When NbW (space group Pm3̄m) is calculated with PBE, the incompressibility is 234 GPa.
We ran PET-OMat-S (machine-learned potential) on Sn2Ti2SSe7 (space group P3m1) (remark: doubtful: it includes the strain energy of another functional's geometry) and found that its formation energy from the elements is -0.69 eV/atom.
We ran RPBE on Al₆N₅P (space group P3m1) ((0001) plane strained biaxially by +1%) and found that its density of states within about 0.4 eV of the Fermi energy is 0.058 states/eV per atom.
When SnSi5C6 (space group Cm) is calculated with PBE, the calculated smallest direct gap is 1.237 eV.
We ran PBEsol on CuAu-I ordered In₀.₅Ga₀.₅As (space group P4̄m2) and found that its cell volume per atom is 25.4 Å^3/atom.
We ran HSE06 on GeHf₃O₈ (space group P2/m) (P = 3 GPa) and found that its calculated E_g is 4.18 eV.
We ran PBE on O₆Pb₂TiZr (space group P4/mmm) (P = 3 GPa) and found that its harmonic mean of the directional hole effective masses is 0.408 m_e.
We ran PBE on Hf2Ag (space group Cmmm) and found that its density of states within about 0.4 eV of the Fermi energy is 1.209 states/eV per atom and its total energy with respect to the I4/mmm-ordered phase is 233.5 meV atom⁻¹.
When Co2Ni5Al7 (space group P2/m) (+2.4% biaxial strain in the (010) plane) is calculated with MEAM (force field), the cell volume per atom is 12.2 Å^3/atom.
We ran r²SCAN on CrGa₄ (space group C2/m) ((001) plane strained biaxially by +2%) and found that its magnetic moment per atom is 0.00 μ_B/atom.
We ran PET-OMat-S (machine-learned potential) on LiLaRu2O6 (space group P4/mmm) (at 20 GPa) and found that its cell volume per atom is 11.0 Å^3/atom.
When Ga₂In₂Se₃Te (space group R3m) is calculated with optB88-vdW, the calculated E_g is 0.00 eV.
We ran PBEsol on wurtzite BeS (space group P6₃mc) and found that its lowest Γ-point phonon frequency excluding acoustic modes (imaginary reported as negative) is 156.7 1/cm and its mean high-frequency relative permittivity is 5.407.
We ran PET-MAD-S 1.6 (machine-learned potential) on CN₆SiW₈ (space group Fmm2) (ε_[100] = -1%, uniaxial) and found that its cell volume per atom is 10.8 Å^3/atom.
When WC-type NV (space group P6̄m2) is calculated with PBE (remark: doubtful: it includes the strain energy of another functional's geometry), the total energy with respect to the NaCl-type structure is -190.4 meV atom⁻¹.
We ran revPBE on GeSi2O6 (space group C222) (+1% uniaxial strain along [010]) and found that its calculated E_g is 4.78 eV.
When Co₃Fe₂Pt₃ (space group P4̄m2) is calculated with PBE, the density of states within about 0.2 eV of the Fermi energy is 0.814 states/eV per atom, the near-E_F spin polarization is -55.29 % and the largest local spin magnetic moment μ_spin is 2.986 μB.
Experiment gives Ga0.5In0.5N (alloy, wurtzite, P63mc) a band gap of 1.75 eV (film, 295 K, optical absorption). When ordered Ga₀.₅In₀.₅N (space group P3m1) is calculated with HSE06, the calculated smallest direct gap is 1.256 eV.
When NaO₃Sb (space group Cmcm) is calculated with PBEsol, the formation energy from the elements is -1.55 eV/atom.
When MgCd2ZnS4 (space group P3m1) (+0.8% uniaxial strain along [11-20]) is calculated with PBEsol, the harmonic mean of the directional hole effective masses is 0.500 m_e, the elastic strain energy is 0.196 meV atom⁻¹ and the uniaxial stress (+ tensile, − compressive) is 0.433 GPa.
We ran rev-vdW-DF2 on MoSe₃TeW (space group P3m1) ((0001) plane strained biaxially by -0.8%) and found that its relative change in the (0001) interplanar spacing is 0.390 %.
We ran PBEsol on CrNbCN (space group R3m) and found that its magnetic moment per atom is 0.48 μ_B/atom.
We ran PBEsol on ZrV (space group Cmmm) and found that its density of states within about 0.2 eV of the Fermi energy is 1.781 states/eV per atom, its average Fermi velocity is 3.406 10⁵ m/s, its near-E_F spin polarization is -3.16 % and its largest local spin magnetic moment μ_spin is 0.495 μB.
We ran PBE on a free-standing 2D crystal of In₂S₄Zn (-1.2% in-plane biaxial strain) and found that its ⟨d_NN⟩ is 2.424 angstrom, its thickness between the outermost atoms is 9.822 angstrom, its shortest Zn–neighbor distance in the first coordination shell is 2.252 angstrom and its d_max from Zn to its first coordination shell is 2.252 angstrom.